{"compound": "ferruccite (NaBF4)", "space_group": "Cmcm", "method": "PET-OMat (a learned potential that was trained on PBE), at its own relaxed structure and not DFT's", "volume per atom [Å3/atom]": 12.6, "measured": "volume = 12.11 Å³/atom (diffraction)"}
{"compound": "Bi4O9B2", "space_group": "P21/c", "method": "DFT-PBEsol", "volume per atom [Å3/atom]": 13.4, "measured": "volume = 13.55 Å³/atom (diffraction)"}
{"compound": "KClO4", "space_group": "Pnma", "method": "HSE06+D3", "volume per atom [Å3/atom]": 14.7, "measured": "volume = 14.80 Å³/atom (120 K, diffraction)"}
{"compound": "chalcopyrite GaCuTe2", "method": "LAK", "volume per atom [Å3/atom]": 29.1}
{"compound": "AlScO3 perovskite", "space_group": "Pnma", "method": "BEEF-vdW", "volume per atom [Å3/atom]": 9.6, "measured": "volume = 9.30 Å³/atom (293 K, diffraction)"}
{"compound": "pyrite-type NiS2", "space_group": "Pa-3", "method": "DFT-r2SCAN", "volume per atom [Å3/atom]": 15.4, "measured": "volume = 15.24 Å³/atom (135 K, diffraction)"}
{"compound": "Cr2CdS4 thiospinel", "method": "vdW-DF3-opt2", "volume per atom [Å3/atom]": 19.1, "measured": "volume = 19.05 Å³/atom (diffraction)"}
{"compound": "rhombohedral Sb", "method": "r2SCAN0", "volume per atom [Å3/atom]": 31.5, "measured": "volume = 30.21 Å³/atom (299 K, diffraction)"}